Computed values

Formula  Space group  Case  expt.  Functional  Result
MgCuAl3Sb4  P-43m, no. 215  -  -  r2SCAN+rVV10  ΔE_f -0.1 eV/atom
InTi2Si2N5  R-3m, no. 166  -  -  r2SCAN+rVV10, for the best-conducting or the mean polarisation  lowest plasmon energy ħω_p (highest-conductivity or averaged polarization) 2.99 eV
ZrSnTe  P4/nmm, no. 129  -  -  r2SCAN meta-GGA  intrinsic (phonon-limited) resistivity along the easy transport direction at 300 K 26.59 micro-ohm cm; maximum-to-minimum directional resistivity ratio 8.45; Ziman resistivity ρ_e-ph at T = 77 K (r²SCAN) 6.14 micro-ohm cm; temperature coefficient of resistivity (TCR) due to electron-phonon scattering at 300 K, calculated with r2SCAN 0.36 % per K; τ_Drude (300 K, r2SCAN) 27.9 fs; r2SCAN plasma frequency 2.16 eV
Ni2In-type Cu2In  -  -  formation enthalpy -24 kJ/mol, or -0.0829 eV/atom (η)  r2SCAN meta-GGA  ΔE_f 0.1 eV/atom
Zr3TeSe  I4mm, no. 107  -  -  r2SCAN meta-GGA  ΔE_f -1.0 eV/atom
NbReSi  P-62m, no. 189  -  electron–phonon coupling constant 0.66 (hexagonal ZrNiAl-type, by McMillan's formula, heat capacity and Tc)  linear response in PBEsol  electron-phonon coupling strength 0.82
tungsten diselenide (WSe2)  P-6m2, no. 187  -  -  r2SCAN+rVV10  lowest optical phonon frequency ω_opt(Γ) 174 cm^-1; highest phonon frequency at Γ with the non-analytical term correction 309 cm^-1; average frequency of the IR-active modes 250 cm^-1
Cs2UO4  I4/mmm  temperature: 300  -  Boltzmann equation in PET-OMat, on a structure that the potential relaxed and DFT didn't  directionally averaged lattice contribution to the thermal conductivity at 300 K (MLFF + BTE) 3.31 W/(m K); lattice thermal conductivity along the most conductive direction at 300 K from the Boltzmann transport equation with a machine-learned potential 4.52 W/(m K); lowest principal lattice thermal conductivity (LTC) at 300 K from a phonon BTE calculation with a machine learning potential (MLP) 0.89 W/(m K); ratio of largest to smallest principal lattice thermal conductivity at 300 K from the phonon Boltzmann equation with a machine-learnt potential 5.05; average lattice thermal conductivity without isotope scattering at 300 K from the Boltzmann transport equation with a machine-learned interatomic potential 3.33 W/(m K); mean relative phonon linewidth at 300 K (BTE, machine-learning potential) 3.3 %
KEuS2  R-3m, no. 166  -  -  r2SCAN meta-GGA  ΔE_f -1.9 eV/atom
wurtzite ZnO  P63mc  gap: G0W0, wavelength: 589, thickness: 500  electronic permittivity 3.7  r2SCAN with independent particles and G0W0's gap  polarization anisotropy of the absorption onset 0.09 eV; abs. coeff. (589 nm) 0.00 per μm; theoretical maximum solar cell efficiency for a film 500 nm thick 5.9 %; high-frequency dielectric constant ε_∞ in the independent-particle approximation 3.66; Abbe value 12.0
Hg2SeCl2  I-4m2, no. 119  -  -  r2SCAN meta-GGA  ΔE_f -0.5 eV/atom
iridium trioxide (IrO3)  Cmcm, no. 63  -  -  r2SCAN meta-GGA  optical transmission window width above the lowest-energy plasmon 0.00 eV; hyperbolic bandwidth 1.48 eV; C* 7; color coordinate L* 69; red–green coordinate a* 4; b* -6
Ba2BiI  R-3m, no. 166  -  -  r2SCAN+rVV10  ρ_calc 5.48 g/cm^3; energy relative to competing phases -16 meV atom⁻¹; atomisation energy per atom 3.68 eV/atom
LiSc2O3  I41/amd, no. 141  wavelength: 633, thickness: 10  -  PBEsol, from the optical spectrum  plasma frequency of the conduction electrons 4.32 eV
CaAlSiH  P-3m1, no. 164  -  -  an independent-particle absorption spectrum (r2SCAN+D3, shifted to HSE06's gap)  high-frequency dielectric constant ε_∞ in the independent-particle approximation 12.65; abs. coeff. (1310 nm) 0.00 per μm; polarization anisotropy of the absorption onset 0.00 eV; theoretical optical absorption edge minus bandgap 0.47 eV
Cs2AlBS4  Fddd, no. 70  -  -  r2SCAN+rVV10  lowest optical phonon frequency ω_opt(Γ) 9 cm^-1; highest phonon frequency at Γ with the non-analytical term correction 628 cm^-1